Ga9Co4Y11 (space group Cmmm) was studied in DFT-r2SCAN, where its net moment equals 0.00 μB/atom.

Within DFT-r2SCAN, VRhPtZn (space group P4mm) is found to have a net moment of 0.00 μB/atom.

Gd2EuO4 (space group Fd-3m) was studied in DFT-r2SCAN, where its net moment equals 0.00 μB/atom. Experiment gives Gd2EuO4 (Pnma) a saturation moment per atom of 3 μB (powder, in a saturating field, DC magnetization down to 2 K).

RhNiO2 (space group R-3m) was studied in r2SCAN+U, where its net moment equals 0.06 μB/atom.

CuFeTi2 (space group Fm-3m) was studied in DFT-r2SCAN, where its net moment equals 0.10 μB/atom.

Within r2SCAN+U, KNa2FeO3 (space group Pnma) is found to have a net moment of 0.00 μB/atom.

Within DFT-r2SCAN, NbNiPt5 (space group P4/mmm) is found to have a net moment of 0.26 μB/atom.

Within r2SCAN+U, PuTiO3Cl (space group C2/m) is found to have a net moment of 0.83 μB/atom.

Within DFT-r2SCAN, NiMnSi (space group Pnma) is found to have a net moment of 1.02 μB/atom. Experiment gives NiMnSi (Pnma) a saturation moment per atom of 0.773 μB (300 K, at 20 kOe).

Np5PS4 (space group I4/m) was studied in DFT-r2SCAN, where its net moment equals 0.00 μB/atom.

Within DFT-r2SCAN, Y8C4Bi (space group C2/m) is found to have a net moment of 0.27 μB/atom.

Within DFT-r2SCAN, GaAu3Mn (space group Cmcm) is found to have a net moment of 0.00 μB/atom.

Mg5Ni4Ag (space group P4/mmm) was studied in DFT-r2SCAN, where its net moment equals 0.00 μB/atom.

Within r2SCAN+U+rVV10, Sr2CuO2IBr (space group I4mm) is found to have a net moment of 0.00 μB/atom.

NpRb3S4 (space group P2/c) was studied in r2SCAN+rVV10, where its net moment equals 0.00 μB/atom.

Within r2SCAN+rVV10, Rb2NbBr2Cl4 (space group I4/mmm) is found to have a net moment of 0.11 μB/atom.

Within DFT-r2SCAN, Fe8Cu (space group I4/mmm) is found to have a net moment of 2.42 μB/atom.

Within r2SCAN+U, VRaOF4 (space group Fdd2) is found to have a net moment of 0.14 μB/atom.

Within r2SCAN+U, Ti13Mg5O30 (space group Cm) is found to have a net moment of 0.04 μB/atom.

CrGaCsF6 (space group Imma) was studied in r2SCAN+U, where its net moment equals 0.44 μB/atom.

Mn5Ti3B2 (space group P4/mbm) was studied in DFT-r2SCAN, where its net moment equals 0.83 μB/atom.

Within DFT-r2SCAN, Zr5Zn2Sb (space group I4/mcm) is found to have a net moment of 0.55 μB/atom.

Within r2SCAN+U, starovaite (V3Cu5KO13) is found to have a net moment of 0.00 μB/atom.

Within DFT-r2SCAN, PdFeOTe (space group P4/nmm) is found to have a net moment of 0.00 μB/atom.